1. HfNbW2C4 [Cmmm]: PET-MAD-S 1.6 (machine-learned potential) formation enthalpy -0.34 eV per atom
2. rhombohedral GeTe, +1% uniaxial deformation along [11̄00], cell otherwise fixed: DFT-HSE06 ⟨d_NN⟩ 2.817 Å, distance from tellurium to the closest atom in its first coordination shell 2.817 Å, distance from Te to its farthest first-shell neighbor 3.288 Å
3. A15 V3Au [Pm-3n], +2.4% biaxial strain in the (001) plane, other dimensions held: DFT-PBEsol elastic strain energy 23.48 meV per atom, avg. in-plane stress (+ = tension) 10.59 GPa
4. intermetallic Hf₄RhCu [P4/mmm]: DFT-HSE06 atomic volume 18.9 Å³/atom
5. LiInGe₂O₆ [R3]: DFT-r2SCAN average electron effective mass 0.28 m_e
6. tantalum rhodium boride TaRh₂B₄ [Immm], +1.5% [001] uniaxial strain: SevenNet-0 (machine-learned potential) (remark: doubtful: it relaxed to a cell whose proportions differ from the given one's by over 8%) lowest Γ-point phonon frequency excluding acoustic modes (imaginary reported as negative) -149.3 cm-1
7. Li2O [Pnma]: PET-OMat-S (machine-learned potential) atomic volume 7.9 Å³/atom [measured: Li2O (Fm-3m): volume = 8.23 Å³/atom (diffraction)]
8. Mo4S7Se [Cm]: DFT-r2SCAN (remark: doubtful: it includes the strain energy of another functional's geometry) formation enthalpy -0.97 eV per atom
9. manganese chromium tin oxide MnCr₂SnO₆ [R3]: DFT-PBEsol (remark: without LO-TO splitting) top zone-centre optical mode 597 cm-1
10. magnesium indium nitride Mg₆In₂N [Fm3̄m]: WC lowest Γ-point phonon frequency excluding acoustic modes (imaginary reported as negative) 86.64 cm-1
11. silver gallium selenide AgGaSe₂ [R3̄m], lattice fixed to that of AgInSe₂: DFT (LDA) (remark: without LO-TO splitting) top zone-centre optical mode 167 cm-1 [measured: unstrained AgGaSe2 (I-42d): highest zone-centre phonon = 252 cm⁻¹ (by infrared spectroscopy)]
12. CuBrCl [P2₁/m], lattice fixed to that of AgBrCl: HSE03 maximum atom-resolved spin moment 0.584 Bohr magnetons
13. iron rhodium cobalt silicide FeRhCoSi [F4̄3m]: r2SCAN+rVV10 net spin moment 1.40 μB per atom
14. BeHgMgTe3 [Imm2]: DFT-PBEsol bulk modulus B 45 GPa
15. Ga₄SnSb₂Se [I4̄2m]: PET-OMAD-S (machine-learned potential) (remark: without LO-TO splitting) top zone-centre optical mode 223 cm-1
16. tungsten molybdenum telluride WMo₃Te₈ [Imm2], biaxially strained by +3% in the (010) plane: r2SCAN+rVV10 distance from Mo to its farthest first-shell neighbor 2.747 Å, strain component in the direction normal to (010) -1.439 %
17. cesium sodium lithium antimonide CsNaLiSb [R3m]: DFT (LDA) (remark: doubtful: the gap is so narrow that the bands may be inverted) average electron effective mass 0.10 m_e
18. intermetallic Hf₅Au [P4/mmm]: vdW-DF3-opt1 (remark: without LO-TO splitting) top zone-centre optical mode 144 cm-1
19. Ga3AlNAs3 [Pm], +1% biaxial strain in the (001) plane, other dimensions held: DFT-HSE06 elastic strain energy 1.910 meV per atom, avg. in-plane stress (+ = tension) 1.808 GPa
20. Mn3HgTe4 [P1], +1.5% uniaxial strain along [010]: DFT-r2SCAN maximum zone-centre phonon frequency ω_max of the modelled cell 188.4 cm-1, maximum atom-resolved spin moment 4.508 Bohr magnetons, elastic strain energy 1.137 meV per atom, stress along the uniaxial loading direction (positive for tension) 0.758 GPa
21. intermetallic Mg₃ZrSc₂Pd₆ [Immm]: PET-OMAD-S (machine-learned potential) bulk modulus B 111 GPa
22. CaCo₂BP [I4mm]: DFT-r2SCAN theoretical bandgap 0.00 eV
23. zirconium indium selenide ZrInSe [P4/nmm]: r2SCAN+rVV10 atomic volume 21.7 Å³/atom
24. rhombohedral In₂O₃: DFT (LDA) (remark: doubtful: it includes the strain energy of another functional's geometry) formation enthalpy -1.88 eV per atom [measured: formation enthalpy = -925.92 kJ/mol (α, 298 K)]
25. intermetallic Rh₄Ni [I4/m]: SG4 atomic volume 12.9 Å³/atom
26. intermetallic MoCo [P4/mmm], biaxially strained by +2% in the (001) plane, cell otherwise fixed: DFT-PBEsol lowest Γ-point phonon frequency excluding acoustic modes (imaginary reported as negative) 166.3 cm-1
27. intermetallic Ba₈NiPt₃ [R3̄m]: DFT-HSE06 atomic volume 45.8 Å³/atom
28. ScVO2Cl2 [Pmm2]: HSE06+D3(BJ) maximum atom-resolved spin moment 1.670 Bohr magnetons
29. cadmium lanthanum oxide CdLa₃O [Pm3̄m]: optB88-vdW (remark: without LO-TO splitting) top zone-centre optical mode 344 cm-1
30. Ga₅AsSb₄ [Imm2]: DFT-r2SCAN (remark: doubtful: the gap is so narrow that the bands may be inverted) average electron effective mass 0.02 m_e
31. rubidium platinum telluride Rb₂PtTe₂ [Immm]: DFT-r2SCAN lowest Γ-point phonon frequency excluding acoustic modes (imaginary reported as negative) 43.23 cm-1, average high-frequency dielectric constant 6.095, mean long-wavelength refractive index 2.469
32. Ga₃AlAsP₃ [Pm]: TM (remark: doubtful: it includes the strain energy of another functional's geometry) formation enthalpy -0.38 eV per atom